Calculated properties

crystal; space group; system; method; result; expt.
PdAuGa2; P21; -; DFT-PBE; formation energy from the elements -0.38 eV atom⁻¹; -
Ni2ZrGa(10-12); P6_3/mmc, hexagonal; spin-unpolarized; DFT-r2SCAN; surface energy 2.01 J/m²; -
boron nitride; P3_112, trigonal; -; r²SCAN+D4; V/N 9.0 Å³ per atom; BN (F-43m): volume = 5.91 Å³/atom (diffraction)
Ca2ZnGe2OS6; P-42_1m, tetragonal; -; DFT-r2SCAN; total magnetic moment per atom 0.00 μB/atom; -
LaTcSi(110); P2_13, cubic; -; DFT-r2SCAN; surface energy 0.61 J/m²; -
CuAlGe(0001); R-3m, rhombohedral; -; DFT-r2SCAN; workfunction 4.74 eV; -
Ca2AgGa; Amm2, orthorhombic; -; DFT-r2SCAN; "D_calc 4.06 g/cm^3; energy above the convex hull of competing phases 45 meV per atom; atomization energy per atom 2.84 eV atom⁻¹; total density of states (TDOS) at EF 0.83 per eV per atom"; -
Li2ThBi2; P-3m1, trigonal; -; r²SCAN+rVV10; formation energy from the elements -0.71 eV atom⁻¹; -